Task: estimate the HSEsol result for zincblende Si0.5Sn0.5 (under 2 GPa).
Answer: theoretical smallest direct gap 1.552 eV

Q: What does PBE0 give for Mg2 O3 Zn1 (#164) (uniaxial strain ∥ [0001]: -1.2%)?
A: The theoretical smallest direct gap is 5.609 eV.

Q: What does DFT (LDA) give for Ca5 Cd1 O6 (#8) (uniaxial strain ∥ [100]: -1.5%)?
A: The theoretical smallest direct gap is 2.397 eV.

Q: What does DFT-PBEsol give for ordered MgSe0.75Te0.25 (#156) (uniaxial strain ∥ [1-100]: +0.8%)?
A: The theoretical smallest direct gap is 1.568 eV.

Task: estimate the GW (G0W0@LDA) result for Ga1 N3 Sc2 (#164) (cell parameters taken from Sc2InN3).
Answer: theoretical smallest direct gap 3.069 eV

Q: What does DFT (LDA) give for In1 O4 Rb1 Si1 (#173)?
A: The theoretical smallest direct gap is 2.717 eV.

Task: estimate the DFT-PBE result for brookite (titanium(IV) oxide).
Answer: theoretical smallest direct gap 2.351 eV
As measured, TiO2 (Pbca) has a band gap of 3.2 eV (brookite).

Task: estimate the hybrid DFT (HSE06) result for Ca4 O1 Sb2 (#139) (cell parameters taken from Ca4As2O).
Answer: theoretical smallest direct gap 1.754 eV

Q: What does HSE03 give for La2CdS4 (I-42d)?
A: The theoretical smallest direct gap is 2.507 eV.
In the lab, La2CdS4 (alloy, I-43d) shows a band gap of 2.6 eV (300 K, optical).

Task: estimate the r²SCANh result for Ge1 N4 Sn2 (#11) (sheared by +5.4% between the [100] and [010] axes).
Answer: theoretical smallest direct gap 1.737 eV

Task: estimate the DFT-PBEsol result for delafossite LuAgO2 (under 1.5 GPa).
Answer: theoretical smallest direct gap 2.950 eV

Task: estimate the DFT (r2SCAN) result for Mg6O5S (P2/m).
Answer: theoretical smallest direct gap 2.744 eV